Simulation summary

Pb2ZrTiO6 [Amm2, #38] was studied in SevenNet-l3i5 (machine-learned potential), where its volume per atom equals 14 Å^3/atom.
GeBiSbTe4 [R3m] was studied in DFT-LDA, where its volume per atom equals 30 Å^3/atom.
Within GGA-PBEsol, CuAl2O4 spinel is found to have a volume per atom of 10 Å^3/atom. When CuAl2O4 (Fd-3m) is measured, the volume is 9.33 Å³/atom (diffraction).
Cd2HgZnS4 [Amm2, #38] was studied in SevenNet-l3i5 (machine-learned potential), where its volume per atom equals 25 Å^3/atom.